DFT results

compound  symmetry  system  functional  result  experimental value
CuAl3As2Se2  P-4m2  -  DFT-HSE06  calculated smallest direct gap 2.072 eV  -
La4S2TeSeH4  C2/m  -  DFT-HSE06  calculated smallest direct gap 2.872 eV  -
beta-NaFeO2-type magnesium silicon nitride  -  +2.4% uniaxial strain along [100], other dimensions held  DFT-HSE06  calculated smallest direct gap 5.743 eV  MgSiN2 (Pna21): smallest direct gap 6.35 eV (film, optical transmittance)
tetragonal MgAs2  #98  at 1 GPa  DD-RSH-CAM  calculated smallest direct gap 1.452 eV  -
o-hafnium dioxide  #29  -  GLLB-SC  calculated smallest direct gap 7.725 eV  HfO2 (phase not stated): smallest direct gap 5.9 eV
rhombohedral ThCdNAs  #166  +1.5% uniaxial strain along [11-20], other dimensions held  revPBE0+SOC  calculated smallest direct gap 1.793 eV; energy relative to the unstrained cell 2.258 meV/atom; uniaxial stress, positive in tension 2.263 GPa  -
rhombohedral zinc silicon nitride (ZnSiN2)  #160  at 2.5 GPa  DFT (LDA)  calculated smallest direct gap 1.024 eV  -
layered perovskite NaLaTiO4  -  -  GW (G0W0@r2SCAN)  calculated smallest direct gap 4.814 eV  -
monoclinic LiHgBr3  #12  -0.5% biaxial strain in the (001) plane  sX-LDA  calculated smallest direct gap 2.731 eV  -
tetragonal Rb2HgSe2  #139  on the lattice of K2HgSe2  GW (G0W0@PBE)  calculated smallest direct gap 3.337 eV  -
wolframite indium tantalate  -  -0.5% biaxial strain in the (001) plane  vdW-DF3-opt1  calculated smallest direct gap 3.816 eV  -
monoclinic Y2O3  C2/m  +2.25% uniaxial strain along [100], other dimensions held  mTASK  calculated smallest direct gap 6.234 eV  unstrained Y2O3 (Ia-3): band gap 5.6 eV (approximate value)
Zr2PtS4Se2  P3m1  -  DD-r2SCANH  calculated smallest direct gap 1.624 eV  -
tetragonal K2MgGeSe4  #121  -  DFT-HSE06  calculated smallest direct gap 3.005 eV  -
NaLi3Se2  P-4m2  on the lattice of NaLi3S2  DD-r2SCANH  calculated smallest direct gap 4.762 eV  -
K6Ag2IBr3  C2  -  MS-B86bl  calculated smallest direct gap 2.416 eV  -